gamma-SeO2 in Pmc21 by r2SCAN+rVV10 → volume 14 Å³ per atom [experiment: SeO2 (P42/mbc): volume 14.75 Å³/atom (286 K, diffraction)]
tetragonal AuAs3(001) surface in I-42d, No. 122 by r2SCAN+rVV10 → work function 4.9 eV
monoclinic LiSiBO4 in Pc, No. 7 by DFT (r2SCAN) → largest squared coupling factor of the thickness-shear mode 3.7 %, maximum e31,f 0.39 C/m², highest thin-film figure of merit for energy harvesting (e31,f²/ε) 2.9 GPa
Hf2Si3Bi2 in P21/m by r2SCAN+rVV10 → formation energy per atom -0.4 eV/atom
tetragonal NbAs in I41md, No. 109 by DFT (r2SCAN) → calculated density 7.92 g cm⁻³, decomposition energy (negative if stable) -107 meV atom⁻¹, cohesive energy 5.44 eV/atom, D(E_F) 0.06 per eV per atom [experiment: density 7.93 g/cm³ (tetragonal)]
tetragonal BaCu2S2 in I41/amd, No. 141 by DFT (r2SCAN) → calculated bandgap 1.8 eV [experiment: BaCu2S2 (α, Pnma): band gap 2.3 eV]
Bi2PdHfO6 in P21/c by DFT (r2SCAN) → formation energy per atom -1.9 eV/atom
tetragonal Sr8Co3MnGa4As4O12 in P-42m, No. 111 by DFT-PBEsol → calculated density 6.03 g cm⁻³, decomposition energy (negative if stable) 7 meV atom⁻¹, D(E_F) 0.17 per eV per atom
TiSi3 in Cmcm by DFT (r2SCAN) → volume 15 Å³ per atom
hexagonal Mn3Pd(10-10) surface in P63/mmc, No. 194 by DFT (r2SCAN) → surface energy γ 1.5 J m⁻²
Zr4MnSi in P4/mcc, (210) surface by DFT (r2SCAN) → work function 3.6 eV
Mn3PdF8 in P2, (11-1) surface by r2SCAN+U → surface energy γ 0.6 J m⁻²
AlB2-type ZrB2(11-20) surface in P6/mmm, No. 191 by DFT (r2SCAN) → surface energy γ 3.6 J m⁻²
monoclinic Sr2YMnO5 in C2/m, No. 12 by r2SCAN+U → formation energy per atom -3.1 eV/atom
orthorhombic Pt2IrO6 in Pmn21, No. 31 by DFT (r2SCAN) → calculated density 11.71 g cm⁻³, decomposition energy (negative if stable) 5 meV atom⁻¹, cohesive energy 4.68 eV/atom, D(E_F) 0.16 per eV per atom
HB3O5 in P21, (010) surface by DFT (r2SCAN) (remark: may be polar) → surface energy γ 0.7 J m⁻²
orthorhombic La2FeNiSi2 in Pccm, No. 49, double counting: fixed, kelvin: 600 by PBEsol+DMFT at 600 K with a fixed double counting, paramagnetic → energy gap from paramagnetic DMFT 0.0 eV, DMFT mass enhancement 1.60, γ per formula unit (DMFT) 16.5 mJ/(mol K²), largest persistent on-site moment along one axis in the paramagnetic DMFT solution 0.80 Bohr magnetons, largest DMFT instantaneous local moment m_inst along the spin quantisation axis 1.90 Bohr magnetons
GeAsSe in Pnna, no spin by r2SCAN+rVV10 → formation energy per atom -0.2 eV/atom
cubic Ta3W(221) surface in Pm-3n, No. 223 by DFT (r2SCAN) → surface energy γ 2.9 J m⁻²
Zr3O in R-3m, (10-11) surface by DFT (r2SCAN) → surface energy γ 1.7 J m⁻²
monoclinic K3MnGa2O6(OH)4 in Cm, No. 8 by hybrid DFT (HSE06) → calculated E_g^dir 1.63 eV, calculated band gap including spin-orbit coupling 1.53 eV
tetragonal MoC in I41md, No. 109 by DFT (r2SCAN) → calculated density 8.67 g cm⁻³, decomposition energy (negative if stable) 22 meV atom⁻¹, cohesive energy 6.76 eV/atom, D(E_F) 0.14 per eV per atom [experiment: MoC (phase not stated): density 9159 kg/m³]
Mo3O5 in P-3c1 by r2SCAN+U → calculated E_g^dir 1.41 eV
Cu5TeS4 in P1 by DFT (r2SCAN) → calculated density 5.20 g cm⁻³, decomposition energy (negative if stable) 12 meV atom⁻¹, cohesive energy 3.60 eV/atom, D(E_F) 0.64 per eV per atom
rhombohedral CoNi6Ga in R-3m, No. 166 by DFT (r2SCAN) → net spin moment 0.6 μB per atom
Al2O3 in P4/m, (110) surface by DFT (r2SCAN) → surface energy γ 0.9 J m⁻² [experiment: Al2O3 (phase not stated): mean surface energy 0.905 J/m² (polycrystal)]
orthorhombic Bi2O3 in Fdd2, No. 43, spin polarisation off by DFT (r2SCAN) → calculated bandgap 2.3 eV [experiment: Bi2O3 (α, monoclinic, P21/c): band gap 2.8 eV]
Y6O8(O2) in C2/m by DFT (r2SCAN) → volume 13 Å³ per atom
tetragonal LaMgInTe4 in I-4, No. 82 by r2SCAN+rVV10 → formation energy per atom -1.0 eV/atom
rhombohedral PdSi6 in R-3m, No. 166 by DFT (r2SCAN) → net spin moment 0.0 μB per atom
Ti3Ta4W3B8C4N2 in P-6m2, (10-15) surface by DFT (r2SCAN) → surface energy γ 3.3 J m⁻²
monoclinic YNi2C2 in Pm, No. 6 by DFT (r2SCAN) (remark: the magnetic order is undecided) → net spin moment 0.1 μB per atom